Calculated properties

DFT (r2SCAN) run on kesterite copper zinc germanium selenide, evaluated at temperature T = 300 K finished: lattice thermal conductivity (κ_l) along [100] = 6.4 W/m-K, b-axis lattice thermal conductivity = 6.4 W/m-K, κ_L along c = 6.5 W/m-K; vs experimental value: Cu2ZnGeSe4 (phase not stated): thermal conductivity = 3.21 W/(m K) (300 K)
r²SCAN + SOC run on RbCaAs (rubidium calcium arsenide) (space group P4/nmm), p-type carriers finished: thermopower at 900 K for a doping level of 1e+18 cm⁻³ = 863 μV K⁻¹, thermopower at 900 K for a doping level of 1e+19 cm⁻³ = 665 μV K⁻¹, thermopower at 900 K for a doping level of 1e+20 cm⁻³ = 467 μV K⁻¹, thermopower at 900 K for a doping level of 1e+21 cm⁻³ = 270 μV K⁻¹
r²SCAN+U and HSE06 run on Sr2CrNbO6 (space group C2/m) finished: vibrational frequency with the highest IR intensity = 322 cm^-1, highest infrared intensity among the vibrational modes = 2060 km/mol, total intensity of the IR-active modes = 13526 km/mol, max. polar LO freq. = 788 cm^-1
DFT (r2SCAN) run on Ta4AlC3 (space group P63/mmc) finished: (1/ρ)(dρ/dT) at 300 K = 0.41 % per K, electrical resistivity at 77 K = 6.5 uOhm cm, 8 nm wire resistivity at 300 K along the best of three axes = 61 uOhm cm, current-weighted electron mean free path at 300 K = 3.8 nm, transport relaxation time τ_tr (Drude model, 300 K) = 8.0 fs, electronic thermal conductivity κ_e at 300 K estimated using the Wiedemann-Franz law = 15 W/m-K
DFT (r2SCAN) run on δ-AuSn (space group P6₃/mmc) finished: one-dimensional rms displacement of Au atoms at 298 K = 0.122 angstrom, one-dimensional rms displacement of Sn atoms at 298 K = 0.115 angstrom
DFT (r2SCAN) run on barium metaplumbate (space group Imma) finished: atomic volume = 15.8 A^3/atom; vs experimental value: volume = 15.44 Å³/atom (diffraction)
DFT (r2SCAN) run on LiInRh4O8 (space group F-43m), at 300 K finished: median mean free path Λ of thermal energy carriers = 130 nm, median group velocity v_g of the heat carriers = 3.0 km s⁻¹, thermal-conductivity-weighted median phonon lifetime = 36 ps
DFT (r2SCAN) run on MgB2O4 (space group C2/c) finished: axial strain ε_a (%) at a volume strain of 1% = 0.34, relative change in lattice constant b (%) for a volume expansion of 1% = 0.45, Δc/c_0 in percent at a ΔV/V_0 of 1% = 0.13